Simulation summary

Task: estimate the SCAN+rVV10 result for C substituting for As (site 6 of 6) in GaAl3B2As6 in P3m1 (1 in 18) (remark: doubtful: it includes the strain energy of another functional's geometry).
Answer: substitutional energy 1.32 eV

Q: What does HISS give for Zn$_{\mathrm{Nb}}$ in cubic perovskite BaNbO$_{3}$ (1 in 8) (remark: doubtful)?
A: The N(E) within ~0.4 eV of E$_{F}$ is 0.101 states/eV per atom.

Task: estimate the DFT (r2SCAN) result for Nb6PtB7 in C2/c (far pair).
Answer: N(E) within ~0.4 eV of E$_{F}$ 0.332 states/eV per atom and defect–defect interaction energy (negative if attractive) 0.024 eV

Task: estimate the DFT (PBEsol) result for monoclinic NbV$_{3}$Cu$_{8}$ in C2/m (remark: doubtful: it relaxed to a cell whose proportions differ from the given one's by over 8%).
Answer: N(E) within ~0.4 eV of E$_{F}$ 0.785 states/eV per atom and mixing energy relative to NbCu$_{2}$ and VCu$_{2}$ in the Immm structure 0.863 meV per atom

Task: estimate the DFT (PBEsol) result for V$_{\mathrm{Ge}}^{0}$ (site 4 of 6) in monoclinic Sn$_{7}$Ge$_{6}$Si$_{3}$ in Pm (32-atom cell, from the pure elements).
Answer: defect formation energy 0.47 eV

Q: What does PBE0 give for Sc2PSbO8 in Cmmm?
A: The calculated band-gap energy is 3.66 eV.

Task: estimate the PET-MAD-S 1.6 (machine-learned potential) result for ZrGe2N4 in I-42d.
Answer: heat of formation -0.62 eV per atom

Task: estimate the hybrid DFT (HSE06) result for V$_{\mathrm{N}}^{0}$ (site 1 of 4) in monoclinic Ti$_{4}$Nb$_{3}$N$_{7}$ in C2/m (42-atom cell, from the pure elements) (remark: doubtful: it includes the strain energy of another functional's geometry).
Answer: defect formation energy 2.09 eV

Task: estimate the DFT (PBEsol) result for rhombohedral Y$_{8}$P$_{3}$Te$_{4}$Se in R$\bar{3}$m.
Answer: N(E) within ~0.4 eV of E$_{F}$ 0.363 states/eV per atom

Q: What does hybrid DFT (HSE06) give for hexagonal Hf$_{3}$Pt$_{2}$NiAl$_{3}$ in P$\bar{6}$2m?
A: The calculated band-gap energy is 0.00 eV.

Q: What does TM give for the (100) surface of orthorhombic TlSbO$_{4}$ in Cmmm (10.3 Å film)?
A: The workfunction is 6.94 eV.

Q: What does rVV10 give for rhombohedral NbV$_{3}$Te$_{8}$ in R$\bar{3}$m?
A: The heat of formation is -0.26 eV per atom.

Q: What does hybrid DFT (HSE06) give for a (010) film of CaY2Te3 (about 9 Å thick)?
A: The N(E) within ~0.2 eV of E$_{F}$ is 0.354 states/eV per atom.

Task: estimate the TPSSh result for KYGeS₄ in P2₁.
Answer: calculated widest band gap in the vicinity of the Fermi level 3.302 eV and calculated ε(lowest unoccupied) − ε(highest occupied) 3.302 eV
Experiment gives it a band gap of 3.15 eV.

Q: What does DFT (r2SCAN) give for rhombohedral IrCo$_{2}$AgAl$_{4}$ in R$\bar{3}$m?
A: The heat of formation is -0.44 eV per atom.

Q: What does DFT (r2SCAN) give for Pt$_{\mathrm{Pd}}$ in rhombohedral La$_{2}$FePdO$_{6}$ in R$\bar{3}$ (1 in 4) (remark: not the ground state; doubtful)?
A: The substitutional energy is -0.18 eV.

Task: estimate the BEEF-vdW result for In₆GaSnP₆ (indium gallium tin phosphide) in R3 (two solute atoms far from each other).
Answer: calculated widest band gap in the vicinity of the Fermi level 0.444 eV and calculated ε(lowest unoccupied) − ε(highest occupied) 0.000 eV

Task: estimate the optB88-vdW result for a sheet of Sn2PtSe6 in P-31m (1 layer).
Answer: cleaving energy 0.35 J m-2

Task: estimate the optB88-vdW result for orthorhombic Al$_{2}$AsSb in Pmc2$_{1}$.
Answer: bulk modulus 57 GPa

Q: What does hybrid DFT (HSE06) give for monoclinic Co$_{2}$Au$_{10}$InSn$_{3}$ in Cm?
A: The calculated band-gap energy is 0.00 eV.

Q: What does BEEF-vdW give for In2BiS in Fddd?
A: The calculated band-gap energy is 0.00 eV.

Task: estimate the r²SCAN+SOC result for a neutral Cu-on-Zn antisite (site 3 of 4) in Ru2CuZn9 in P4/mmm (48-atom cell).
Answer: N(E) within ~0.4 eV of E$_{F}$ 0.386 states/eV per atom

Task: estimate the hybrid DFT (HSE06) result for the (110) surface of monoclinic PtPd$_{8}$As$_{2}$ in C2/m (7.7 Å film).
Answer: calculated band-gap energy 0.00 eV

Q: What does AM05 give for V$_{\mathrm{Mg}}^{0}$ (8-fold site) in trigonal Mg$_{3}$Pd$_{4}$Al$_{2}$ in P$\bar{3}$m1 (36-atom cell, from the pure elements) (remark: doubtful: it includes the strain energy of another functional's geometry)?
A: The defect formation energy is 2.13 eV.

Task: estimate the DFT-LDA result for the (110) surface of tetragonal Y$_{4}$ZnAl$_{3}$ in P4/mmm (12.4 Å film) (remark: doubtful: it includes the strain energy of another functional's geometry).
Answer: surface energy 1.41 J m-2

Q: What does HSE12s give for Sn$_{\mathrm{Ag}}^{0}$ in cubic AgAuSn in F$\bar{4}$3m (24-atom cell)?
A: The N(E) within ~0.4 eV of E$_{F}$ is 0.326 states/eV per atom.

Q: What does PET-OMat-S (machine-learned potential) give for V$_{\mathrm{Al}}^{0}$ (site 2 of 2) in trigonal Ga$_{2}$AlP$_{3}$ in P3m1 (36-atom cell, from the pure elements)?
A: The defect formation energy is 4.79 eV.

Q: What does DFT (r2SCAN) give for orthorhombic Ga$_{2}$Al$_{2}$P$_{3}$As in Cmm2?
A: The calculated widest band gap in the vicinity of the Fermi level is 1.626 eV and the calculated ε(lowest unoccupied) − ε(highest occupied) is 1.626 eV.

Q: What does r²SCAN+SOC give for V$_{\mathrm{Ca}}^{0}$ (13-fold site) in tetragonal SrCa$_{3}$Zn$_{2}$ in P4mm (24-atom cell)?
A: The N(E) within ~0.4 eV of E$_{F}$ is 0.840 states/eV per atom.

Q: What does DFT-LDA give for C substituting for P in Ta4CoP in I422 (1 in 4) (remark: doubtful: it includes the strain energy of another functional's geometry)?
A: The substitutional energy is 2.92 eV.

Task: estimate the DFT (r2SCAN) result for the (11-20) surface of La2CoRhO6 in R-3 (5.6 Å film).
Answer: nearest-neighbor distance averaged over all atoms 2.015 angstrom, height difference between the highest and lowest nuclei in the film 4.795 angstrom and minimum distance between any two atoms 1.803 angstrom

Q: What does DFT (r2SCAN) give for V$_{\mathrm{Si}}^{0}$ (next to 3 C) in orthorhombic Si$_{4}$C$_{3}$Ge in Pmc2$_{1}$ (32-atom cell)?
A: The calculated widest band gap in the vicinity of the Fermi level is 0.627 eV and the calculated ε(lowest unoccupied) − ε(highest occupied) is 0.000 eV.